Simulation summary

PET-OMat-S (machine-learned potential) run on LaFe2Si (space group R3m) finished: volume = 18.2 Å³ per atom
DFT-r2SCAN run on MgTi4N5 (space group #71), neutral Ti-on-Mg antisite, vs. pure elements, 50 atoms/cell finished: formation energy = -1.63 eV
DFT-r2SCAN run on rhombohedral LaGaO3 (space group #167), Cr-for-Ga substitution, substituted fraction x = 1/8 finished: net spin moment of the cell = 3 μB, largest spin moment on one atom = 2.511 μB
PBEsol+D3(BJ) run on α-CuAlBr4 (space group P-42c) finished: calculated smallest direct gap = 2.696 eV [measured: optical gap = 4.39 eV (powder, diffuse reflectance onset)]
DFT-r2SCAN run on (1 0 0) CaZn3Ge2 surface (space group #12), 21.5 Å thin film finished: mean distance to the nearest neighbour = 2.616 Å, distance between the film's outermost nuclei = 20.60 Å, shortest distance between two atoms = 2.478 Å
DFT-PBEsol run on Pt2Ni5 (space group #12) finished: lowest optical phonon at the zone centre (negative if imaginary) = 109.0 cm⁻¹
DFT-r2SCAN run on Al6PAs5 (space group P-4m2), neutral As vacancy (site 1 of 3), 48-atom cell finished: largest spin moment on one atom = 0.092 μB
HSEsol run on EuPd3 (space group Pm-3m), (111) surface, 7.1 Å film (remark: doubtful: it includes the strain energy of another functional's geometry) finished: surface energy = 1.18 J/m²
DFT-PBEsol run on Ni4AgIn (space group #216), neutral Ag-on-In antisite, 24 atoms per supercell finished: density of states within about 0.4 eV of the Fermi level = 1.048 states/eV per atom, spin polarisation near the Fermi level = -5.13 %, largest spin moment on one atom = 0.074 μB
DFT-r2SCAN run on LaCr2SiGeC (space group #99) (remark: doubtful: it includes the strain energy of another functional's geometry) finished: energy of mixing from LaCr2Si2C and LaCr2Ge2C in the P4/mmm structure = 2.935 meV/atom
DFT-r2SCAN run on Zn3Si3WO12 (space group #146), Ga-for-Zn substitution, substituted fraction x = 1/6 finished: net spin moment of the cell = 1 μB, largest spin moment on one atom = 0.417 μB
DFT-HSE06 run on (11-20) Au2In2SnBi surface (space group #160), 6.9 Å thin film (remark: doubtful) finished: density of states within about 0.2 eV of the Fermi level = 0.414 states/eV per atom